First-principles data

compound & symmetry & theory & remark & Debye temperature θ$_D$ [K] & expt. \\
\hline
GdRh$_2$Si$_2$ & I4/mmm & PBE0 & - & 475 & - \\
Heusler LiPd$_2$Ge & Fm$\bar{3}$m & HSE06+D3 & - & 325 & Debye temperature 244 K (from the heat capacity's T³ term, on a polycrystal) \\
antifluorite magnesium germanide & - & HSE06 & - & 461 & Debye temperature 488 K (calorimetric, specific heat) \\
beta-iron disilicide & - & B3LYP & - & 735 & Debye temperature 613 K (calorimetric) \\
TmNi2B2C & I4/mmm & HSEsol & - & 462 & TmNi2B2C (phase not stated): Debye temperature 320 K (1.5 to 400 K, calorimetric, specific heat) \\
CsCl-type cesium iodide & Pm$\bar{3}$m & r2SCAN0 & - & 116 & Debye temperature 102 K (from measurements near half the Debye temperature) \\
B1 zirconium carbide & - & HSEsol & - & 742 & Debye temperature 649 K (NaCl type, calorimetric) \\
fcc calcium & Fm$\bar{3}$m & HSE06+D3 & - & 244 & Debye temperature 239 K (calorimetric) \\
YNiC$_2$ & Amm2 & HSE06+D3 & - & 643 & YNiC2 (Cm): Debye temperature 582 K (calorimetric, relaxation calorimetry) \\
PdIn & Pm-3m & r2SCANh & - & 244 & - \\
chalcopyrite CdSnP2 & I-42d & B3LYP & - & 294 & Debye temperature 264 K (chalcopyrite) \\
B1 silver bromide & - & B3LYP & - & 133 & Debye temperature 144 K (298 K, calorimetric, fitted to room-temperature data) \\
tetragonal thallium monoselenide & - & HSEsol & - & 145 & Debye temperature 180 K (tetragonal) \\
rhodium metal (Rh) & - & r2SCAN0 & - & 533 & Debye temperature 480 K (low-temperature value) \\
type-I clathrate Ba$_4$Cu$_3$Ge$_{20}$ & - & HSE06 & perhaps far from converged in the k-mesh & 259 & Debye temperature 283 K (clathrate, X-ray powder diffraction) \\
L21 Ni$_2$ZrSn & - & HSE06+D3 & - & 380 & Debye temperature 318 K (Heusler) \\
rock-salt lithium chloride & Fm$\bar{3}$m & r2SCANh & - & 435 & Debye temperature 422 K (calorimetric, limit T to 0 K) \\
spinel manganese thiochromite & Fd$\bar{3}$m & HSEsol & - & 399 & - \\
lithium fluoride (LiF) & - & B3LYP & - & 712 & Debye temperature 732 K (calorimetric, low-temperature specific heat) \\
NaAlGe & P4/nmm & HSEsol & - & 329 & - \\
quicklime (CaO) & - & r2SCAN0 & - & 690 & Debye temperature 673 K (rock salt, single crystal, 298 K, from elastic constants, Hill average from single-crystal constants) \\
alpha-Ti & P63/mmc & r2SCAN0 & - & 554 & Debye temperature 426 K (hcp, 0 K, calorimetric) \\
GdRh & Pm$\bar{3}$m & HSE06+D3 & - & 227 & Debye temperature 198 K (CsCl type, polycrystal, calorimetric, heat pulse calorimetry) \\
dicalcium cuprate (Ca$_2$CuO$_3$) & Immm & HSEsol & - & 595 & Debye temperature 513 K (polycrystal, calorimetric, heat capacity fit) \\
YGG (yttrium gallium garnet) & - & B3LYP & - & 574 & Debye temperature 585 K (garnet, from elastic constants) \\
bismuth copper oxyselenide (BiCuOSe) & P4/nmm & PBE0 & - & 265 & Debye temperature 243 K (polycrystal, from elastic constants, from ultrasonic speeds of sound) \\
rock-salt NaBr & Fm-3m & HSE06 & - & 215 & Debye temperature 225 K (measured at about half the Debye temperature) \\
α-divanadium carbide & - & HSEsol & - & 741 & V2C (phase not stated): Debye temperature 490 K (calorimetric, low-temperature specific heat) \\
C15 ZrZn$_2$ & - & HSE06+D3 & - & 435 & Debye temperature 327 K (cubic Laves, MgCu2 type, calorimetric, low-temperature heat capacity) \\
211 MAX phase chromium aluminum carbide & - & HSE06+D3 & - & 703 & Debye temperature 673 K (polycrystal, calorimetric, low-temperature heat capacity) \\
V2AlC MAX phase & P63/mmc & r2SCANh & - & 768 & Debye temperature 696 K (211 MAX phase, from elastic constants) \\
Eu2O2(SO4) & C2/c & PBE0 & - & 394 & Debye temperature 360 K (powder, calorimetric, common value for Y, La, Eu compounds, ±50 K) \\